Within PBEsol, trigonal AlGa$_2$BAs$_4$ in P3m1 is found to have a theoretical band gap E$_g$ of 0.00 eV.
Within PBE, the (110) face of sphalerite (zinc sulfide) (7.6 Å film) (remark: doubtful: it includes the strain energy of another functional's geometry) is found to have a surface formation energy of 0.41 J m⁻².
Within PET-OMat-S (machine-learned potential), substitutional Ga on the Ge site (GaGe) in trigonal GeSi$_3$C$_3$Sn in P3m1 (1 in 4) is found to have a substitutional energy of -0.19 eV.
monoclinic SnPb$_3$O$_4$ in Pm was studied in PET-MAD-S 1.6+D3(BJ) (machine-learned potential), where its volume per atom equals 18.9 Å³/atom.
A sheet of monoclinic WNbS$_4$ in Cm (2 layers) was studied in LDA, where its D(E) averaged from about 0.2 eV below to about 0.2 eV above E$_F$ equals 0.448 states/eV per atom.
Substitutional Zr on the Ta site (ZrTa) in cubic Co$_6$NbTa in Fm$\bar{3}$m (1 in 4) was studied in r²SCAN+rVV10, where its D(E) averaged from about 0.4 eV below to about 0.4 eV above E$_F$ equals 0.871 states/eV per atom.
Within MS2, the (100) surface of CeRh2P2 in P4/nmm (8.2 Å film) is found to have a D(E) averaged from about 0.2 eV below to about 0.2 eV above E$_F$ of 0.921 states/eV per atom.
Within MACE-MPA-0+D3(BJ) (machine-learned potential), half-Heusler ScAuSn in F-43m is found to have a volume per atom of 22.3 Å³/atom. In experiments on it, the volume is 22.04 Å³/atom (diffraction).
Within PBE, the (100) face of costibite (cobalt antimony sulfide) (5.4 Å film) (remark: doubtful: it includes the strain energy of another functional's geometry) is found to have a surface formation energy of 1.10 J m⁻².
Within PBE, the (111) surface of Fe in Fm-3m (9.8 Å film) (remark: doubtful) is found to have a work function φ of 5.14 eV. In the lab, Fe (bcc, Im-3m) shows a work function of 4.81 eV (single crystal, (111) face, photoemission).
Neutral antisite Sb on the Pt sublattice (SbPt) in pyrite-type platinum diantimonide (24-atom cell, Sb-rich) was studied in PBE (remark: doubtful: it includes the strain energy of another functional's geometry), where its energy of formation equals 2.03 eV.
Within PBE, trigonal Ge$_3$C in P3m1 is found to have a theoretical band gap E$_g$ of 0.00 eV.
Within r2SCAN, a sheet of ScSbSTe$_2$ (remark: doubtful) is found to have an EA of 3.18 eV.
Within EAM (force field), monoclinic CuAgCo in P2$_1$/m is found to have a bulk modulus B of 133 GPa.
Within LDA, the (11$\bar{2}$0) face of hexagonal TaHfN$_2$ in P$\bar{6}$m2 (9.0 Å film) is found to have a theoretical band gap E$_g$ of 0.00 eV.
Within PET-OMAD-S (machine-learned potential), Si4Sn3Ge in P-43m is found to have an E$_f$ of 0.13 eV atom⁻¹.
The (110) face of orthorhombic Li$_4$C$_2$PN$_3$ in Amm2 (8.0 Å film) was studied in r2SCAN, where its EA equals 1.73 eV.
Neutral antisite Hf on the Zr sublattice (HfZr) (site 2 of 2) in tetragonal Zr$_3$HfO$_8$ in P$\bar{4}$2m (24-atom cell) was studied in PBEsol, where its average outward relaxation of the first-neighbor shell around the defect equals -0.007 angstrom and its largest atomic shift in the host crystal equals 0.010 angstrom.
The (010) face of monoclinic NbTiCN in C2/m (7.7 Å film) was studied in r²SCAN+rVV10, where its theoretical band gap E$_g$ equals 0.00 eV.
orthorhombic MoWGeSi$_3$ in Amm2 was studied in r2SCAN, where its E$_f$ equals -0.26 eV atom⁻¹.
Within r2SCAN, the (311) face of copper (14.0 Å film) (remark: doubtful: it includes the strain energy of another functional's geometry) is found to have a surface formation energy of 1.85 J m⁻². Measurements on Cu (Fm-3m) find a mean surface energy of 1.725 J/m².
Within PBE0@PBE, the (11$\bar{2}$0) face of rhombohedral Sr$_2$F$_3$Cl in R3m (8.3 Å film) is found to have a theoretical band gap E$_g$ of 7.14 eV.
rhombohedral scandium oxide in R$\bar{3}$c was studied in PBEsol, where its lattice parameter a equals 5.314 angstrom and its cell parameter along the c axis equals 14.13 angstrom.
Within LDA, the neutral N self-interstitial (N$_{i}$) in chalcopyrite magnesium silicon nitride (32-atom cell) is found to have a theoretical electronic gap between occupied and empty levels of 0.542 eV.
Within PBEsol, substitutional Sn on the Ti site (SnTi) in trigonal CrTi$_2$N$_3$ in P$\bar{3}$m1 (1 in 8) is found to have a lattice parameter a of 3.007 angstrom, a cell parameter along the c axis of 7.103 angstrom, a mean dopant–neighbour distance over the 6 closest atoms of 2.146 angstrom and a ΔV$_{atom}$/V$_{atom}$ of 3.168 %.
rhombohedral AlGaSc$_2$O$_6$ in R3 was studied in PBE, where its crystal density equals 4.413 g/cm³, its nearest-neighbor distance averaged over all atoms equals 1.962 angstrom, its lattice parameter a equals 5.163 angstrom, its cell parameter along the c axis equals 27.64 angstrom and its mean nearest-neighbour (NN) distance of gallium for a coordination number of 6 equals 2.068 angstrom.
D024 Pt$_3$Hf in P6$_3$/mmc was studied in PBEsol, where its D(E) averaged from about 0.4 eV below to about 0.4 eV above E$_F$ equals 0.204 states/eV per atom.
tetragonal ZrHfGeSiO$_8$ in I$\bar{4}$ was studied in PBEsol, where its c$_{44}$ equals 79.57 GPa, its highest phonon frequency at q = 0 for the cell used in the calculation equals 840.9 cm^-1, its ΔH$_{mix}$ relative to Zr$_2$GeSiO$_8$ (I$\bar{4}$) and Hf$_2$GeSiO$_8$ (I$\bar{4}$) equals -0.022 meV/atom, its Poisson's ratio (Voigt–Reuss–Hill average) equals 0.318, its isotropic aggregate V$_P$ equals 7.312 km s⁻¹ and its polycrystalline shear wave velocity equals 3.780 km s⁻¹.
rhombohedral indium monoselenide in R3m was studied in r²SCAN+rVV10 (remark: doubtful: it includes the strain energy of another functional's geometry), where its E$_f$ equals -0.65 eV atom⁻¹. When it is measured, the formation enthalpy is -118 kJ/mol (at 298 K).
monoclinic Mg$_8$S$_6$TeSe in Pm was studied in PBEsol, where its total (electronic + ionic) dielectric constant equals 7.3.
rhombohedral AlTi$_4$N$_5$ in R$\bar{3}$m was studied in vdW-DF-cx, where its D(E) averaged from about 0.4 eV below to about 0.4 eV above E$_F$ equals 0.317 states/eV per atom.
Within r²SCAN+SOC, cubic thorium dodecaboride in Fm$\bar{3}$m is found to have an E$_f$ of -0.26 eV atom⁻¹.